Simulation summary

Within GFN1-xTB (tight binding), TaNb₃S₄Se₄ (space group P3m1, trigonal) (+3.6% isotropic strain within the (0001) plane) (remark: doubtful: the average over energy may be far from the value at the Fermi level itself, and can even change the other way) is found to have a density of electronic states g(E) within roughly 0.4 eV on either side of the Fermi level of 0.970 states/eV per atom. AgSb₂Au (space group Cmmm, orthorhombic) was studied in DFT (PBE), where its V/N equals 23.8 A^3/atom. Within WC, an ultrathin sheet of TiSn₂S₄Se₂ (remark: doubtful) is found to have an electron affinity χ of 5.81 eV. Within BLYP, Ti₄CN₃ (space group Pm3̄m, cubic) (P = 2.5 GPa) is found to have a calculated E_gap of 0.00 eV. Within DFT (PBEsol), cubic CdSe (space group F4̄3m, cubic) is found to have a V/N of 28.2 A^3/atom. In the lab, CdSe (P63mc) shows a volume of 28.05 Å³/atom (diffraction). Within LAK, PbZnTe2 (space group P-4m2) is found to have a reciprocal of the direction-averaged inverse hole effective mass of 0.453 m0. Within PBE+D3(BJ), 3R-NbS₂ (space group R3m, rhombohedral) is found to have a bulk modulus B0 of 57 GPa. In the lab, it shows a bulk modulus of 57 GPa (3-layer polytype, powder X-ray diffraction in a diamond anvil cell to 14 GPa). Cs₂AgSbI₆ (space group P4/mmm, tetragonal) was studied in PBE+D3 (remark: without LO-TO splitting), where its highest-frequency Γ mode without LO–TO splitting equals 129 cm-1.